First-principles data

We ran PET-OMAD-S (machine-learned potential) on TaVMoC₂ (R3m) and found that its shear modulus (Hill average) is 109.4 GPa, its Young's modulus (Hill average) is 287.5 GPa, its elastic constant C11 is 438.5 GPa, its elastic constant C12 is 137.8 GPa, its elastic constant C13 is 188.2 GPa and its elastic constant C33 is 418.3 GPa. We ran MACE-MPA-0+D3(BJ) (machine-learned potential) on InAl5P6 (P31m) and found that its shear modulus (Hill average) is 39.93 GPa, its Young's modulus (Hill average) is 104.8 GPa, its elastic constant C11 is 148.6 GPa, its elastic constant C12 is 73.88 GPa, its elastic constant C13 is 52.88 GPa and its elastic constant C33 is 178.5 GPa. We ran PET-OMat-S (machine-learned potential) on HfZr₅O₆ (P6̄) and found that its shear modulus (Hill average) is 113.5 GPa, its Young's modulus (Hill average) is 273.2 GPa, its elastic constant C11 is 268.4 GPa, its elastic constant C12 is 38.28 GPa, its elastic constant C13 is 123.7 GPa and its elastic constant C33 is 317.6 GPa. We ran LAK on K₂Ca₂AsBi (P4mm) and found that its shear modulus (Hill average) is 11.93 GPa, its Young's modulus (Hill average) is 30.39 GPa, its elastic constant C11 is 47.18 GPa, its elastic constant C12 is 5.10 GPa and its elastic constant C13 is 14.29 GPa. When Ga₄P₂AsSb (P4̄2m) is calculated with SevenNet-0 (machine-learned potential), the shear modulus (Hill average) is 25.58 GPa, the Young's modulus (Hill average) is 67.32 GPa, the elastic constant C11 is 86.43 GPa, the elastic constant C12 is 46.62 GPa, the elastic constant C13 is 47.21 GPa and the elastic constant C33 is 93.06 GPa. When TaAs (tantalum monoarsenide) (I4₁md) is calculated with MACE-MPA-0 (machine-learned potential), the shear modulus (Hill average) is 130.3 GPa, the Young's modulus (Hill average) is 321.1 GPa, the elastic constant C11 is 377.6 GPa, the elastic constant C12 is 153.7 GPa, the elastic constant C13 is 121.7 GPa and the elastic constant C33 is 276.5 GPa. We ran PET-MAD-S 1.6 (machine-learned potential) on wurtzite indium monoarsenide and found that its shear modulus (Hill average) is 26.85 GPa, its Young's modulus (Hill average) is 69.51 GPa, its elastic constant C11 is 94.27 GPa, its elastic constant C12 is 41.68 GPa, its elastic constant C13 is 30.84 GPa and its elastic constant C33 is 111.7 GPa. Measurements on InAs (F-43m) find a shear modulus of 28 GPa and a Young's modulus of 76 GPa (polycrystal). We ran PET-OMAD-S (machine-learned potential) on Hf2SiGe (Pmmm) and found that its shear modulus (Hill average) is 40.29 GPa and its Young's modulus (Hill average) is 109.1 GPa. When rock salt sodium fluoride is calculated with PET-OMAD-S (machine-learned potential), the shear modulus (Hill average) is 31.29 GPa, the Young's modulus (Hill average) is 76.53 GPa, the elastic constant C11 is 97.92 GPa, the elastic constant C12 is 20.10 GPa, the elastic constant C44 is 27.04 GPa and the Poisson's ratio (Hill average) is 0.223. As measured, it has a shear modulus of 30.7 GPa, a Young's modulus of 77 GPa (cubic, polycrystal, 293 K), a C11 of 97 GPa, a C12 of 24.3 GPa (villiaumite, single crystal, 298 K), a C44 of 28 GPa (single crystal) and a Poisson's ratio of 0.236 (NaCl structure, polycrystal, 298 K, Voigt-Reuss-Hill average of single-crystal constants, from single-crystal elastic constants). When GeAl2HfO6 (P4/mmm) is calculated with MACE-MPA-0 (machine-learned potential), the shear modulus (Hill average) is 104.2 GPa, the Young's modulus (Hill average) is 268.1 GPa, the elastic constant C11 is 330.8 GPa, the elastic constant C12 is 158.2 GPa, the elastic constant C13 is 132.4 GPa and the elastic constant C33 is 379.0 GPa. We ran MACE-MPA-0 (machine-learned potential) on Li₂TaNbS₆ (R3) and found that its shear modulus (Hill average) is 19.42 GPa, its Young's modulus (Hill average) is 48.85 GPa, its elastic constant C11 is 73.15 GPa, its elastic constant C12 is 20.94 GPa, its elastic constant C13 is 15.75 GPa and its elastic constant C33 is 54.97 GPa. We ran MACE-MPA-0 (machine-learned potential) on L21 Co₂FeGa and found that its shear modulus (Hill average) is 95.35 GPa, its Young's modulus (Hill average) is 248.4 GPa, its elastic constant C11 is 273.6 GPa, its elastic constant C12 is 177.7 GPa, its elastic constant C44 is 150.7 GPa and its Poisson's ratio (Hill average) is 0.302. We ran PET-OMAD-S (machine-learned potential) on ordered Ta₀.₄Nb₀.₆C (Amm2) and found that its shear modulus (Hill average) is 117.1 GPa and its Young's modulus (Hill average) is 305.9 GPa. We ran PET-OMat-S (machine-learned potential) on Nb₆CP₅ (P2/m) and found that its shear modulus (Hill average) is 68.28 GPa and its Young's modulus (Hill average) is 180.5 GPa. We ran MACE-MPA-0 (machine-learned potential) on antiperovskite Yb3SnO (Pm-3m) and found that its shear modulus (Hill average) is 54.68 GPa, its Young's modulus (Hill average) is 129.6 GPa, its elastic constant C11 is 130.8 GPa, its elastic constant C12 is 37.40 GPa, its elastic constant C44 is 60.77 GPa and its Poisson's ratio (Hill average) is 0.185. When ZrAl3-type Pd₃In (I4/mmm) (initial space group I4/mmm, form 1) is calculated with r2SCAN, the shear modulus (Hill average) is 53.16 GPa, the Young's modulus (Hill average) is 143.7 GPa, the elastic constant C11 is 213.5 GPa, the elastic constant C12 is 121.3 GPa, the elastic constant C13 is 146.6 GPa and the elastic constant C33 is 197.2 GPa.